Task: estimate the r2SCAN meta-GGA result for monoclinic intermetallic Co$_{2}$RhPt (P2/m).
Answer: theoretical density 13.35 g/cm³, energy relative to the most stable decomposition products 26 meV/atom, cohesive energy E$_{c}$ 5.19 eV/atom and Fermi-level density of states 0.66 per eV per atom

Q: What does r2SCAN meta-GGA give for orthorhombic sodium orthovanadate (Pnma)?
A: The incompressibility is 38 GPa.

Task: estimate the r2SCAN meta-GGA result for Hf (P-62m).
Answer: theoretical density 13.18 g/cm³, energy relative to the most stable decomposition products 88 meV/atom, cohesive energy E$_{c}$ 6.27 eV/atom and Fermi-level density of states 0.79 per eV per atom
Measurements on Hf (P63/mmc) find a cohesive energy of 148.5 kcal/mol (298 K). Measurements on Hf (hcp (A3 type), P63/mmc) find a density of 13.3 g/cm³ (293 K, X-ray density).

Task: estimate the r2SCAN meta-GGA result for URh6Sn (112) (P4/mmm).
Answer: γ$_{surf}$ 1.8 J/m^2

Q: What does r2SCAN+U+rVV10 give for a neutral vacancy on the oxygen sublattice ($\mathrm{V_{O}}$) in orthorhombic cobalt aluminate (Pnma)?
A: The net moment change per monovacancy (ΔM$_{vac}$) is 0.00 μB.

Task: estimate the GGA-PBEsol result for RbGaTe2 (I-42d).
Answer: rigidity modulus 8 GPa and modulus of elasticity 21 GPa

Q: What does r2SCAN meta-GGA give for trigonal yttrium tantalum beryllium silicide (YTaBe$_{2}$Si$_{2}$) (P$\bar{3}$m1)?
A: The rigidity modulus is 110 GPa and the modulus of elasticity is 260 GPa.

Q: What does r2SCAN+rVV10 give for Cs2Pt2In (Immm) (face: (0 0 1))?
A: The γ_(001) for the most stable termination is 0.20 J/m^2.

Q: What does r2SCAN+rVV10 give for TeSe2 (C2)?
A: The magnetization M is 0.0 Bohr magnetons per atom.

Task: estimate the r2SCAN meta-GGA result for monoclinic niobium oxide (Nb$_{3}$O$_{7}$) (C2/m).
Answer: heat of formation -2.9 eV/atom

Q: What does r2SCAN+rVV10 give for orthorhombic sodium copper antimonide (Na$_{2}$CuSb) (Cmcm)?
A: The magnetization M is 0.0 Bohr magnetons per atom.

Task: estimate the r2SCAN meta-GGA result for tetragonal manganese cobalt silicide (Mn$_{2}$Co$_{3}$Si$_{8}$) (P4/mmm).
Answer: incompressibility 216 GPa

Task: estimate the r2SCAN+rVV10 result for Hf16Ta4TlC16Sb8 (P-3m1) (element: Sb).
Answer: range of ¹²¹Sb isomer shifts across sites 0.38 mm/s and quadrupole coupling eQV_zz of ¹²¹Sb 17.43 mm/s

Task: estimate the r2SCAN meta-GGA result for the (111) face of orthorhombic intermetallic HoPt (Cmcm).
Answer: γ$_{surf}$ 1.2 J/m^2

Task: estimate the r2SCAN meta-GGA result for interstitial O in Nb6SiSb (Pm-3) (remark: in a cell of 16 atoms).
Answer: binding energy of an extra oxygen atom to the host lattice 2.54 eV and V(host + one O atom) − V(host) 11.8 Å3

Task: estimate the r2SCAN meta-GGA result for orthorhombic palladium germanide (Pd$_{3}$Ge) (Pnma).
Answer: mean atomic volume 15 Å^3/atom

Task: estimate the r2SCAN meta-GGA result for triclinic intermetallic Fe$_{7}$Pd$_{3}$ (P$\bar{1}$).
Answer: rigidity modulus 49 GPa and modulus of elasticity 134 GPa
As measured, Fe7Pd3 (alloy, Fm-3m) has a Young's modulus of 72 GPa (295 K, vibrating reed).

Task: estimate the r2SCAN meta-GGA result for the (121) surface of LaGdO3 (Pnma).
Answer: γ$_{surf}$ 1.0 J/m^2

Task: estimate the r2SCAN meta-GGA result for Mg3Sc2Hf3O3N5 (P4/mmm).
Answer: heat of formation -2.4 eV/atom

Task: estimate the r2SCAN meta-GGA result for tetragonal nickel platinum telluride (Ni$_{7}$Pt$_{4}$Te) (P4/mmm).
Answer: magnetization M 0.4 Bohr magnetons per atom

Q: What does r2SCAN+rVV10 give for tetragonal lutetium zirconium oxide (Lu$_{2}$Zr$_{5}$O$_{13}$) (I$\bar{4}$m2)?
A: The rigidity modulus is 72 GPa and the modulus of elasticity is 191 GPa.

Task: estimate the r2SCAN+rVV10 result for tetragonal lithium thallium cadmium selenide (LiTlCd$_{2}$Se$_{4}$) (I$\bar{4}$2m).
Answer: theoretical density 5.66 g/cm³, energy relative to the most stable decomposition products -1 meV/atom and cohesive energy E$_{c}$ 2.90 eV/atom

Q: What does r2SCAN meta-GGA give for tetragonal red lead (P$\bar{4}$2$_{1}$c)?
A: The heat of formation is -1.1 eV/atom.
In experiments on Pb3O4 (P42/mbc), the formation enthalpy is -718.6 kJ/mol (298 K, Kubaschewski thermochemical tables).

Q: What does r2SCAN meta-GGA give for tetragonal intermetallic Ta$_{3}$Ru$_{4}$Cu$_{2}$ (I4/mmm)?
A: The magnetization M is 0.0 Bohr magnetons per atom.

Task: estimate the r2SCAN meta-GGA result for tetragonal intermetallic Pt$_{5}$AgSn$_{2}$ (P4/mmm).
Answer: incompressibility 197 GPa

Task: estimate the HSE06 hybrid DFT result for rutile lead dioxide.
Answer: computed smallest direct band-gap energy E$_{g}$,dir 0.39 eV, theoretical density 9.55 g/cm³ and energy relative to the most stable decomposition products 6 meV/atom
Experimentally, it has a density of 9.375 g/cm³ (β, single crystal).

Q: What does r2SCAN+rVV10 give for cubic strontium bismuth telluride (SrBi$_{3}$Te$_{4}$) (Pm$\bar{3}$m)?
A: The computed band gap E$_{g}$ is 0.0 eV.

Task: estimate the r2SCAN meta-GGA result for BaSr5V2O8(AsO4)2 (P-1).
Answer: heat of formation -2.8 eV/atom

Q: What does r2SCAN+rVV10 give for monoclinic NaGeSiN$_{3}$ (Cc)?
A: The heat of formation is -0.8 eV/atom.

Q: What does r2SCAN meta-GGA give for CsCl-type CaPd?
A: The mean atomic volume is 22 Å^3/atom.

Task: estimate the r2SCAN meta-GGA result for Ni2SeS (R3m).
Answer: mean atomic volume 15 Å^3/atom

Task: estimate the r2SCAN meta-GGA result for orthorhombic magnesium mercury zinc sulfide (MgHg$_{8}$Zn$_{3}$S$_{12}$) (Fmm2).
Answer: magnetization M 0.0 Bohr magnetons per atom